DFT results

At the HISS level, Mo3S4Se2 (P3m1) (on the lattice of Zr3S4Se2) shows a calculated band-gap energy of 0.00 eV.
At the HSE level, orthorhombic MoHfTa2P4 (Pmm2, orthorhombic) shows a calculated band-gap energy of 0.00 eV.
At the DD-PBE0 level, rhombohedral TiBaO3 (+0.5% uniaxial strain along [11-20]) shows a calculated band-gap energy of 3.72 eV. Measurements on unstrained TiBaO3 (tetragonal, P4mm) find a band gap of 3.3 eV.
According to HSE, Zn5S3TeSe (P1) has a calculated band-gap energy of 2.73 eV.
At the DD-r²SCANH level, MgNi2O3 (C2/m) shows a calculated band-gap energy of 4.11 eV.
According to LDA, HfSeH2 (R3m) has a calculated band-gap energy of 0.15 eV.
At the MN12-SX level, Mo2Ga2C (P63/mmc) shows a calculated band-gap energy of 0.00 eV. Experiment gives Mo2Ga2C (P63/mmc) a band gap of 0 eV (metallic, no gap).
At the HSE level, tetragonal ZnMgSr2 (P4/mmm, tetragonal) (+1.12% shear strain between [100] and [001]) shows a calculated band-gap energy of 0.00 eV.
At the HSE12s level, tetragonal TiHfGe (I4/mmm, tetragonal) shows a calculated band-gap energy of 0.00 eV.
According to GGA-PBEsol, BeTe (F-43m) (+1% uniaxial strain along [001], other dimensions held) has a calculated band-gap energy of 1.81 eV. Experiment gives unstrained BeTe (zinc blende, F-43m) a band gap of 2.8 eV (300 K, indirect, optical reflection).
At the HSE level, rhombohedral AgV3Hf2 (R-3m, rhombohedral) shows a calculated band-gap energy of 0.00 eV.
According to HSEsol, PbTiF6 (Fm-3m) (on the lattice of CaTiF6) has a calculated band-gap energy of 4.33 eV.
At the r²SCAN level, SrLi4P2 (R-3m) shows a calculated band-gap energy of 1.38 eV.
According to LDA, trigonal ZrSSe (P3m1, trigonal) (at 4.5 GPa) has a calculated band-gap energy of 0.00 eV. Experiment gives ZrSSe (alloy, P-3m1) at ambient pressure a band gap of 1.32 eV (optical absorption).
At the r²SCAN level, tetragonal Ag3Mg2Ca (P4/mmm, tetragonal) shows a calculated band-gap energy of 0.00 eV.
According to r²SCAN, trigonal Hg3Cd5S8 (P3m1, trigonal) (-2% biaxial strain in the (0001) plane) has a calculated band-gap energy of 0.63 eV.
According to optPBE-vdW, orthorhombic CrCuO2 (Cmcm, orthorhombic) (+3% uniaxial strain along [100], other dimensions held) has a calculated band-gap energy of 1.34 eV. In experiments on unstrained CrCuO2 (R-3m), the band gap is 3.2 eV.
At the HSE level, monoclinic RbKI2O6 (Pm, monoclinic) shows a calculated band-gap energy of 3.70 eV.
At the HISS level, tetragonal AgCuNb3 (I4mm, tetragonal) shows a calculated band-gap energy of 0.00 eV.
At the HSE level, SnSSe (Cc) shows a calculated band-gap energy of 2.53 eV. Measurements on SnSSe (alloy, P-3m1) find a band gap of 1.59 eV (nanostructure, diffuse reflectance).
At the optB88-vdW+U level, trigonal Gd2CN2O2 (P-3m1, trigonal) shows a calculated band-gap energy of 3.67 eV.
At the HISS level, LaSc2Ga3 (P4/mmm) (+1.6% biaxial strain in the (001) plane, other dimensions held) shows a calculated band-gap energy of 0.00 eV.
According to N12, hexagonal TlAgS (P-6m2, hexagonal) has a calculated band-gap energy of 0.00 eV.
According to r²SCAN, trigonal AgYSeS (P3m1, trigonal) (+0.5% biaxial strain in the (0001) plane) has a calculated band-gap energy of 2.18 eV.